First-principles data

hexagonal Ca3SeC3 (P-6m2, hexagonal), (11-20) surface plane, t_film = 8.1 Å
functional: PBEsol
E_vac − E_VBM: 3.22 eV

CrB-type LaGa, (100) surface plane, t_film = 6.7 Å
functional: r²SCAN
γ_surf: 1.13 J m⁻²

orthorhombic Mg4SbAsN (Cmcm, orthorhombic)
functional: HSE06
remark: doubtful: it includes the strain energy of another functional's geometry
formation enthalpy: -0.57 eV/atom

A15 V3Pd (Pm-3n, cubic)
functional: SevenNet-l3i5 (machine-learned potential)
V/N: 14.0 A^3/atom
measured: volume = 14.07 Å³/atom (diffraction)

Sc4InGaN2 (P-6m2)
functional: LDA
remark: doubtful: it includes the strain energy of another functional's geometry
formation enthalpy: -1.48 eV/atom

orthorhombic intermetallic TiCoCu2 (Fmmm, orthorhombic)
functional: r²SCAN
bulk modulus B0: 185 GPa

tetragonal Ba2CuTeO6 (I4/mmm, tetragonal), Te-site Nb (NbTe), site fraction 1/4
functional: r²SCAN
average distance from the dopant site to its 6 nearest neighbors: 2.011 Å

triclinic Mg6S4TeSe (P1, triclinic)
functional: PET-MAD-S 1.6 (machine-learned potential)
Voigt–Reuss–Hill shear modulus: 19.17 GPa
polycrystalline Young's modulus (Hill): 51.16 GPa
maximum zone-centre vibrational frequency of the computational cell: 352.9 cm^-1
mixing energy relative to Mg3S2Se and Mg3S2Te in the Cm structure: 0.599 meV atom⁻¹
ν_VRH: 0.334
polycrystalline longitudinal sound velocity: 5.371 km s⁻¹

tetragonal intermetallic Sc2NbZn (P4/mmm, tetragonal), (110) surface plane, t_film = 6.5 Å
functional: PBEsol
γ_surf: 1.35 J m⁻²

monoclinic SrMn2F6 (strontium manganese fluoride) (C2/m, monoclinic), (010) surface plane, t_film = 8.1 Å
functional: r²SCAN
remark: not the ground state
γ_surf: 0.46 J m⁻²

monoclinic Fe2Zr3Si4 (iron zirconium silicide) (C2/m, monoclinic)
functional: SevenNet-0 (machine-learned potential)
formation enthalpy: -0.80 eV/atom

Y2TeSe2 (C2/m)
functional: PBEsol
formation enthalpy: -1.74 eV/atom

hexagonal intermetallic Ca2Mg6Y (P6/mmm, hexagonal), (11-20) surface plane, t_film = 13.6 Å
functional: optPBE-vdW
remark: doubtful
density of electronic states g(E) within roughly 0.2 eV on either side of the Fermi level: 1.103 states/eV per atom

trigonal intermetallic Cu3In2 (P-3m1, trigonal), neutral vacant Cu site (VCu) (11-fold site), 45-site supercell
functional: r2SCAN+D3(BJ)-ATM+SOC
density of electronic states g(E) within roughly 0.4 eV on either side of the Fermi level: 0.221 states/eV per atom

rhombohedral intermetallic Sc4CoZnGa2 (R-3m, rhombohedral), Zn-site Cd (CdZn), site fraction 1/4
functional: r²SCAN
density of electronic states g(E) within roughly 0.4 eV on either side of the Fermi level: 0.449 states/eV per atom
spin polarization around the Fermi energy: 1.21 %
net μ_spin per cell: 2.626 μB
largest atomic spin magnetic moment: 1.686 μB

Zr2VTe6 (zirconium vanadium telluride), neutral vacant Te site (Va_Te) (next to 1 V and 2 Zr) in a sheet, 27 atoms per supercell, pure elements as reference
functional: TM
remark: doubtful: it includes the strain energy of another functional's geometry
defect formation enthalpy ΔHf: 2.30 eV

RhCu2Al3 (P-3m1), (11-20) surface, 4.2 Å film
functional: r²SCAN
remark: doubtful
density of electronic states g(E) within roughly 0.2 eV on either side of the Fermi level: 0.365 states/eV per atom

hexagonal La2YScO6 (lanthanum yttrium scandium oxide) (P-6m2, hexagonal)
functional: MACE-MPA-0+D3(BJ) (machine-learned potential)
Debye temperature derived from elastic moduli: 348.2 K

intermetallic Mn3Co, (0001)-cut slab, ≈8 Å thick, Co → Ru substitution at the outermost Co sites
functional: LDA
density of electronic states g(E) within roughly 0.2 eV on either side of the Fermi level: 1.056 states/eV per atom

tetragonal intermetallic Ta2MoMn (P4/mmm, tetragonal)
functional: r2SCAN+SOC
density of electronic states g(E) within roughly 0.4 eV on either side of the Fermi level: 0.591 states/eV per atom

orthorhombic intermetallic LaZr2Sn (Cmcm, orthorhombic), (001) surface plane, t_film = 8.8 Å
functional: PBEsol
calculated VBM–CBM gap: 0.00 eV

orthorhombic YTaN2O (Pmc21, orthorhombic)
functional: PBEsol
remark: without LO-TO splitting
maximum zone-center phonon frequency (no LO-TO splitting): 877 cm^-1

Rh5Pt3 (P4/mmm), (110) surface, 5.7 Å film
functional: optB88-vdW
remark: doubtful
density of electronic states g(E) within roughly 0.2 eV on either side of the Fermi level: 1.632 states/eV per atom

triclinic PtTeSe4 (P-1, triclinic), ultrathin sheet, 3-layer
functional: HSEsol
E_vac − E_VBM: 5.46 eV